With DFT-r2SCAN, we obtain for LaCo2Ga2 (I4/mmm) a density of electronic states at εF of 0.58 per eV per atom.
With DFT-r2SCAN, we obtain for Au4GaSn5 (Immm) a L* of 88, a CIE a* of 1, a CIELAB yellow-blue coordinate b* of 3 and a chroma in the CIE L*a*b* colour space of 3.
Calculations on Ag8GeS6 (Pmn2_1) with DFT-r2SCAN yield a hole mass along the b-axis of 1.4 m_0, a hole effective mass along [001] of 1.5 m_0 and a mh* (∥ a) of 3.0 m_0.
Calculations on BS (P-3m1) with r2SCAN+rVV10 yield a hydrostatic bulk modulus of 29.6 GPa. Experiment gives BS (rhombohedral r-BS, R-3m) a bulk modulus of 42.2 GPa (powder, 300 K, synchrotron X-ray diffraction in diamond anvil cell).